Calculated properties

orthorhombic KP4N7 (Pmn21) / r2SCAN meta-GGA / bulk elastic modulus: 117 GPa
D022 HfGa3 (I4/mmm) / r2SCAN meta-GGA / bulk elastic modulus: 114 GPa
rhombohedral lithium yttrium sulfide LiYS2 (R-3m) / r2SCAN meta-GGA / bulk elastic modulus: 51 GPa
SrAgSF (P4/nmm) / r2SCAN meta-GGA / bulk elastic modulus: 65 GPa
GaGe14VO32 (Cm) / r2SCAN+rVV10 / bulk elastic modulus: 245 GPa
orthorhombic dysprosium nickel silicide Dy2NiSi2 (Immm) / r2SCAN meta-GGA / bulk elastic modulus: 95 GPa
monoclinic intermetallic PdPtIn (C2/m) / r2SCAN meta-GGA / bulk elastic modulus: 169 GPa
tetragonal barium holmium palladium oxide BaHo2PdO5 (P4/mbm) / r2SCAN meta-GGA / bulk elastic modulus: 153 GPa
triclinic BPSe2S2 (P1) / r2SCAN+rVV10 / bulk elastic modulus: 40 GPa
Nd3YTi4O14 (R-3m) / r2SCAN meta-GGA / bulk elastic modulus: 199 GPa
r-boron monosulfide / r2SCAN meta-GGA / bulk elastic modulus: 45 GPa; vs measured: bulk modulus = 42.2 GPa (rhombohedral r-BS, powder, 300 K, synchrotron X-ray diffraction in diamond anvil cell)
tetragonal intermetallic Ti2IrCuSn2 (I-42d) / r2SCAN meta-GGA / bulk elastic modulus: 135 GPa
cubic nickel gallium silicide NiGaSi (F-43m) / r2SCAN meta-GGA / bulk elastic modulus: 150 GPa
monoclinic magnesium cobalt oxide Mg3Co2O6 (C2/m) / r2SCAN meta-GGA / bulk elastic modulus: 176 GPa
trigonal ThSi2N2 (P-3m1) / r2SCAN meta-GGA / bulk elastic modulus: 147 GPa
monoclinic lithium platinate (C2/m) / r2SCAN meta-GGA / bulk elastic modulus: 118 GPa